DFT results

GW (G0W0 from PBE) predicts that PbHfO4 [P-4m2, #115] (on the lattice of HfZrO4) has a computed minimum vertical band gap of 1.365 eV.
GGA-PBEsol gives LaB3O6 [C2/c, #15] (-1.2% biaxial strain in the (001) plane) a computed minimum vertical band gap of 5.082 eV.
GGA-PBE gives V2SrO6 [Fm-3m, #225] (on the lattice of CaV2O6) (remark: doubtful: the gap is so narrow that the bands may be crossed or inverted) a computed minimum vertical band gap of 0.035 eV.
HSE06@PBE gives MgGeSn2N4 [C2] a computed minimum vertical band gap of 1.502 eV.
GW (G0W0 from PBE) gives Nowotny–Juza ZnLiAs a computed minimum vertical band gap of 1.169 eV. When it is measured, the band gap is 1.51 eV (300 K, optical absorption edge).
GGA-PBE gives ZnMg3O4 [Pm-3m, #221] a computed minimum vertical band gap of 3.204 eV.
GLLB-SC gives GeF2 [Pnma, #62] (+3% uniaxial strain along [010]) a computed minimum vertical band gap of 6.921 eV.
GGA-PBEsol gives In2BAl3N6 [Cm] a computed minimum vertical band gap of 1.634 eV.
GGA-PBEsol gives AlLaO3 [P3m1, #156] a computed minimum vertical band gap of 2.641 eV. As measured, AlLaO3 (R-3c) has a band gap of 5.6 eV (single crystal, optical measurement).
GGA-PBEsol predicts that Cd8S2Se3Te3 [Pm, #6] has a computed minimum vertical band gap of 0.242 eV.
mBJ predicts that 4H-Ge has a computed minimum vertical band gap of 0.599 eV.
GGA-PBEsol predicts that Ruddlesden–Popper Ti3La2Li2O10 (at 16 GPa) has a computed minimum vertical band gap of 1.950 eV. Measurements on Ti3La2Li2O10 (I4/mmm) at ambient pressure find a band gap of 3.64 eV (powder).